{"compound": "sinoite (disilicon dinitride oxide)", "system": "+2% biaxial strain in the (100) plane", "method": "PBEsol", "lattice constant a [Å]": 8.848, "lattice constant b [Å]": 5.631, "lattice constant c [Å]": 4.965, "density [g/cm³]": 2.690, "mean distance to the nearest neighbour [Å]": 1.676, "shortest distance from Si to its first shell of neighbours [Å]": 1.631, "measured": "Si2N2O (Cmc21): a = 8.891, b = 5.478, c = 4.83 Å (diffraction, on the paper's own axes); unstrained Si2N2O (orthorhombic, Cmc21): density = 2.81 g/cm³ (theoretical density)"}
{"compound": "tetragonal barium titanate", "space_group": "P4mm", "system": "+1% biaxial strain in the (110) plane", "method": "PBE", "lattice constant a [Å]": 4.007, "lattice constant c [Å]": 4.270, "density [g/cm³]": 5.649, "mean distance to the nearest neighbour [Å]": 2.094, "shortest distance from Ba to its first shell of neighbours [Å]": 2.824, "longest distance from Ba to its first shell of neighbours [Å]": 3.032, "measured": "unstrained BaTiO3 (perovskite, P4mm): a = 3.992 Å; unstrained BaTiO3 (tetragonal, P4mm): density = 6000 kg/m³"}
{"compound": "MnSb2F12", "space_group": "P-1", "method": "r²SCAN+rVV10", "lattice constant a [Å]": 4.957, "lattice constant b [Å]": 5.469, "lattice constant c [Å]": 8.496, "density [g/cm³]": 4.457, "mean distance to the nearest neighbour [Å]": 1.912, "measured": "a = 5.173, b = 5.549, c = 8.882 Å (single crystal, single-crystal X-ray diffraction, on the paper's own axes)"}
{"compound": "gray antimony (Sb)", "system": "+1.2% biaxial strain in the (0001) plane", "method": "PBE", "lattice constant a [Å]": 4.430, "lattice constant c [Å]": 11.35, "density [g/cm³]": 6.293, "mean distance to the nearest neighbour [Å]": 2.969, "shortest distance from Sb to its first shell of neighbours [Å]": 2.969, "longest distance from Sb to its first shell of neighbours [Å]": 2.969, "measured": "unstrained Sb (R-3m): a = 4.308, c = 11.274 Å, density = 6.69 g/cm³ (300 K)"}
{"compound": "tetragonal Ag3NiO3", "space_group": "P42/mnm", "method": "PBE+U", "lattice constant a [Å]": 9.070, "lattice constant c [Å]": 4.390}
{"compound": "hexagonal MoSn2", "space_group": "P6222", "system": "-1.6% biaxial strain in the (0001) plane", "method": "PBEsol", "lattice constant a [Å]": 5.095, "lattice constant c [Å]": 7.489, "density [g/cm³]": 9.863, "mean distance to the nearest neighbour [Å]": 2.893, "shortest distance from Sn to its first shell of neighbours [Å]": 2.893, "longest distance from Sn to its first shell of neighbours [Å]": 2.980}
{"compound": "tetragonal Au5HBr4", "space_group": "I4/mmm", "method": "PBE+D3(BJ)", "lattice constant a [Å]": 11.42, "density [g/cm³]": 8.127, "mean distance to the nearest neighbour [Å]": 2.245}
{"compound": "LiSbTi2S6", "space_group": "R3", "method": "PBE", "lattice constant a [Å]": 6.281, "lattice constant c [Å]": 17.83, "density [g/cm³]": 3.408, "mean distance to the nearest neighbour [Å]": 2.428, "shortest distance from S to its first shell of neighbours [Å]": 2.379, "longest distance from S to its first shell of neighbours [Å]": 2.771}